Computed values

With optB88-vdW, we obtain for 2H-WSe2 in P6_3/mmc, hexagonal (-3.6% strain along the [0001] axis, no transverse cell relaxation) a lowest optical phonon frequency at Γ (imaginary shown as negative) of 29.29 cm^-1.
With r²SCAN, we obtain for ordered W0.5Mo0.5O3 in P2_1, monoclinic a cell volume per atom of 13.8 Å³/atom.
With PBEsol, we obtain for Sr2TiSnO6 in P4/mmm, tetragonal a cell volume per atom of 12.6 Å³/atom.
Calculations on B1 TaC with rSCAN yield a cell volume per atom of 11.1 Å³/atom. When it is measured, the volume is 11.04 Å³/atom (diffraction).
Calculations on Al7P3As4 in C2 with PBE yield a shortest center-to-vertex distance in the As coordination polyhedron of 2.470 Å and a longest As bond length in the first coordination shell of 2.479 Å.
With PET-OMat-S (machine-learned potential), we obtain for In5GaP6 in P3m1, trigonal a ΔEf of -0.24 eV atom⁻¹.
With WC, we obtain for MgSc2V2Cd in Cmmm, orthorhombic (+1.6% equibiaxial strain in (001)) a calculated band gap of 0.00 eV.
With PBE, we obtain for rutile TiO2 in P4_2/mnm, tetragonal (+2.4% equibiaxial strain in (001)) a cell volume per atom of 11.1 Å³/atom. Experimentally, unstrained TiO2 (P42/mnm) has a volume of 10.41 Å³/atom (diffraction).
With PBE+D3(BJ), we obtain for PbSb2Nb2O9 in I4/mmm a hole eff. mass (directional harmonic avg.) of 0.770 m_0.
Calculations on Na2NiTiO4 in P2/m, monoclinic (+0.75% equibiaxial strain in (100)) with PBE yield a largest atomic spin magnetic moment of 1.553 Bohr magnetons, a strain energy per atom of 0.681 meV atom⁻¹ and a ⟨σ∥⟩ (tension positive) of 1.698 GPa.
Calculations on Mn2As in P4/nmm, tetragonal with LDA yield a magnetic moment per atom of 1.67 μB/atom.
Calculations on ordered Cd0.8Mg0.2Se in I-4m2, tetragonal with PBEsol yield an incompressibility of 51 GPa.
Calculations on Ta2WGe6 in C222 with PBE yield a density of electronic states g(E) within roughly 0.2 eV on either side of the Fermi level of 0.305 states/eV per atom.
With PBE, we obtain for a two-dimensional crystal of WS2 (uniaxial strain of +1.5% in the sheet plane, transverse to the shortest primitive vector, no Poisson relaxation) a strain energy per atom of 2.872 meV atom⁻¹ and a σ2D (uniaxial, tensile positive) of 2.078 N/m.
With HSE06@PBE, we obtain for GeSi2O6 in C222, orthorhombic (at a pressure of 6 GPa) a calculated minimum direct band gap of 6.676 eV.
With PBEsol+D3(BJ), we obtain for As3N5 in Imm2 (-1.2% biaxial strain in the (100) plane) a hole eff. mass (directional harmonic avg.) of 1.338 m_0.